We ran PBEsol on Ta3Sn (Pm-3n) and found that its ρ_calc is 15.07 g/cc, its avg. NN distance rNN is 2.709 Å, its lattice parameter a is 5.263 Å and its average bond length from Sn to its 12 closest atoms is 2.942 Å. Experimentally, it has a = 5.276 Å (A15).

We ran PBEsol on tetragonal LiKBr2 (P4/mmm) and found that its ρ_calc is 2.970 g/cc, its avg. NN distance rNN is 3.061 Å, its average bond length from Li to its 6 closest atoms is 3.064 Å and its average bond length from K to its 6 closest atoms is 3.064 Å.

We ran PBEsol on Ta (Im-3m) (+2% biaxial strain in the (001) plane) and found that its ρ_calc is 16.74 g/cc, its avg. NN distance rNN is 2.858 Å, its shortest center-to-vertex distance in the Ta coordination polyhedron is 2.858 Å, its longest Ta–X distance (X = first-shell neighbor) is 2.858 Å and its out-of-plane strain ε⊥ for the (001) orientation is -2.392 %. In the lab, unstrained Ta (Im-3m) shows a density of 16.4 g/cm³ (298 K).

When trigonal CuPdAuIn (P3m1) is calculated with PBEsol, the ρ_calc is 10.81 g/cc, the avg. NN distance rNN is 2.612 Å, the lattice parameter a is 3.945 Å, the unit-cell edge length c is 5.489 Å and the mean distance between the copper site and the 6 closest atoms is 2.628 Å.

We ran PBEsol on rutile-type PdF2 (P42/mnm) and found that its ρ_calc is 5.939 g/cc, its lattice parameter a is 4.828 Å, its unit-cell edge length c is 3.464 Å and its mean distance between the palladium site and the 6 closest atoms is 2.150 Å. Measurements on it find a density of 5.8 g/cm³ (tetragonal) and a = 4.931, c = 3.367 Å (rutile).

We ran PBEsol on cubic Be4TeSe3 (P-43m) and found that its ρ_calc is 4.563 g/cc, its avg. NN distance rNN is 2.265 Å, its lattice parameter a is 5.263 Å, its average bond length from Te to its 4 closest atoms is 2.370 Å and its average bond length from Se to its 4 closest atoms is 2.250 Å.

We ran PBEsol on rhombohedral NbCsF6 (R-3) and found that its ρ_calc is 3.860 g/cc, its avg. NN distance rNN is 2.055 Å, its lattice parameter a is 7.916 Å, its unit-cell edge length c is 8.082 Å and its mean distance between the niobium site and the 6 closest atoms is 1.906 Å. When it is measured, a = 7.866, c = 8.162 Å (diffraction structure determination).

We ran PBEsol on cubic TiHf3C4 (Pm-3m) and found that its ρ_calc is 11.19 g/cc, its avg. NN distance rNN is 2.271 Å, its lattice parameter a is 4.541 Å, its average bond length from Ti to its 6 closest atoms is 2.271 Å and its average bond length from Hf to its 6 closest atoms is 2.271 Å.

We ran r²SCAN on rhombohedral WMoHfC2 (R3m) and found that its ρ_calc is 12.67 g/cc, its avg. NN distance rNN is 2.153 Å, its lattice parameter a is 3.155 Å, its unit-cell edge length c is 21.99 Å and its mean distance between the molybdenum site and the 6 closest atoms is 2.232 Å.

When cubic Al2RuTi (F-43m) is calculated with r²SCAN, the ρ_calc is 5.888 g/cc, the avg. NN distance rNN is 2.649 Å, the lattice parameter a is 6.117 Å and the mean distance between the titanium site and the 12 closest atoms is 2.785 Å.

When rock-salt CsF (Fm-3m) (-1% biaxial strain in the (001) plane) is calculated with r²SCAN, the ρ_calc is 4.708 g/cc, the avg. NN distance rNN is 2.977 Å, the shortest center-to-vertex distance in the F coordination polyhedron is 2.977 Å, the longest F–X distance (X = first-shell neighbor) is 3.023 Å and the out-of-plane strain ε⊥ for the (001) orientation is 0.519 %. Experimentally, unstrained CsF (Fm-3m) has a density of 4.64 g/cm³ (single crystal).

We ran PBEsol on trigonal SnSi3 (P3m1) and found that its ρ_calc is 3.622 g/cc, its avg. NN distance rNN is 2.417 Å, its lattice parameter a is 4.014 Å, its unit-cell edge length c is 6.670 Å and its mean distance between the tin site and the 4 closest atoms is 2.542 Å.